Computed values

Pb2GeSiO8 (Pm) by SCAN => CBM effective mass 0.28 mₑ
TiZrSiGe (Pm, no. 6) by GGA-PBE => atomic volume 17 Å3/atom
Co5RuZrGe6 (Cmm2, no. 35), (010) biaxial strain, ε = -1.5% by GGA-PBE => mean density of states in a window of roughly ±0.4 eV centred on EF 0.714 states/eV per atom
SnNiPF (P4/mmm), at 12 GPa by HSE06 hybrid DFT (remark: doubtful: the cells may be in different spin or electronic states, so their differences needn't come from the stated change) => maximum atom-resolved spin moment 0.852 Bohr magnetons
ZrMg2GeO6 (R3, no. 146) by GGA-PBE => heat of formation -2.7 eV/atom
chalcopyrite GaAgS2 (I-42d, no. 122) by PBEsol+D3(BJ) => atomic volume 21 Å3/atom [experiment: volume = 21.15 Å³/atom (diffraction)]
AlInSeTe2 (R3m, no. 160) by DFT-LDA => mean density of states in a window of roughly ±0.2 eV centred on EF 0.313 states/eV per atom
B2 RuTa (Pm-3m, no. 221) by MACE-MPA-0 (machine-learned potential) (remark: doubtful: the cell is unstable against strain in DFT) => c11 131.6 GPa, c12 232.3 GPa, c44 42.65 GPa
ferroelectric NaNO2, [001], [100] shear strain component = +4.5% by PET-MAD-S 1.6 (machine-learned potential) => total energy per atom referenced to zero strain 0.706 meV per atom, shear stress component 0.334 GPa
Y2Te2S, 2D sheet by r2SCAN meta-GGA => conduction band minimum below the vacuum level 5.0 eV
MgH4ZnO4 (P2/m), +2.4% biaxial strain in the (100) plane by PBE+D3(BJ) (remark: without LO-TO splitting) => ω_max(Γ) 3709 cm-1
Hf2ZrTiO8 (Pm), -1.6% biaxial strain in the (001) plane by PET-MAD-S 1.6 (machine-learned potential) => atomic volume 11 Å3/atom
NiCsI3 (P63/mmc, no. 194) by r²SCAN+rVV10 (remark: doubtful) => mh* (harmonic average over directions) 1.879 mₑ
Al2Cu (Cmmm, no. 65) by DFT-LDA => mean density of states in a window of roughly ±0.2 eV centred on EF 0.344 states/eV per atom
Pb2CGe (P3m1, no. 156) by r2SCAN meta-GGA (remark: doubtful: it includes the strain energy of another functional's geometry) => heat of formation 1.0 eV/atom
Al3ScB2N6 (P1, no. 1) by HSE06 hybrid DFT => calculated energy gap 4.0 eV